Computed values

Formula & Symmetry & expt. & Functional & Average volume per atom [Å³ per atom] \\
\hline
Heusler Ni2MnSn & Fm-3m & volume = 13.85 Å³/atom (diffraction) & GGA-PBE & 13.8 \\